Calculated properties

We ran r²SCAN on the point defect Se_S^0 in Y2SSeH2 in P-3m1, No. 164 (54-atom cell, from the pure elements) and found that its formation energy is 0.51 eV. We ran N12 on ordered Sn0.3125Ge0.25Si0.4375 in Pm, No. 6 and found that its calculated gap between filled and empty levels is 0.000 eV. When aluminum selenide (Al2Se3) in P3m1, No. 156 is calculated with sX-LDA, the calculated band gap is 1.81 eV. Experiment gives Al2Se3 (α) a band gap of 3.1 eV. We ran HSE06 on Bi3TaLi12O16 in R3m, No. 160 and found that its density is 5.985 g/cm³, its mean distance to the nearest neighbour is 1.991 Å, its lattice constant a is 12.19 Å, its lattice constant c is 7.419 Å, its mean distance from Bi to its 6 nearest neighbours is 2.103 Å and its mean distance from Ta to its 6 nearest neighbours is 2.031 Å. We ran PET-OMAD-S (machine-learned potential) on AlCu2Ca in P6_3/mmc, No. 194 and found that its lowest optical phonon at the zone centre (negative if imaginary) is 52.97 cm⁻¹. When MgS in F-43m is calculated with WC, the volume is 22.6 Å³ per atom. In the lab, MgS (Fm-3m) shows a volume of 17.61 Å³/atom (diffraction). We ran HSE06 on the point defect Te_Hf in OII-hafnium oxide (1 in 8) (remark: doubtful) and found that its substitution energy is 8.85 eV. We ran r²SCAN on the (100) facet of Al2Au3 in Pnma, No. 62 (6.0 Å film) and found that its work function is 4.42 eV. We ran rSCAN on Re substituting for Hg in β-HgS in F-43m (1 in 16) (remark: doubtful: it includes the strain energy of another functional's geometry) and found that its substitution energy is 1.66 eV. When a freestanding sheet of ErSCl in Pmmn, No. 59 (2 layers) is calculated with rVV10, the electron affinity is 6.50 eV. We ran r²SCAN on Zn substituting for Nb in 1T-NbSe2 in P-3m1 (1 in 9) and found that its density of states within about 0.4 eV of the Fermi level is 0.451 states/eV per atom. We ran r²SCAN on the point defect Ag_Pd (site 1 of 2) in D022 Pd3V (1 in 24) (remark: doubtful: it includes the strain energy of another functional's geometry) and found that its substitution energy is 0.57 eV.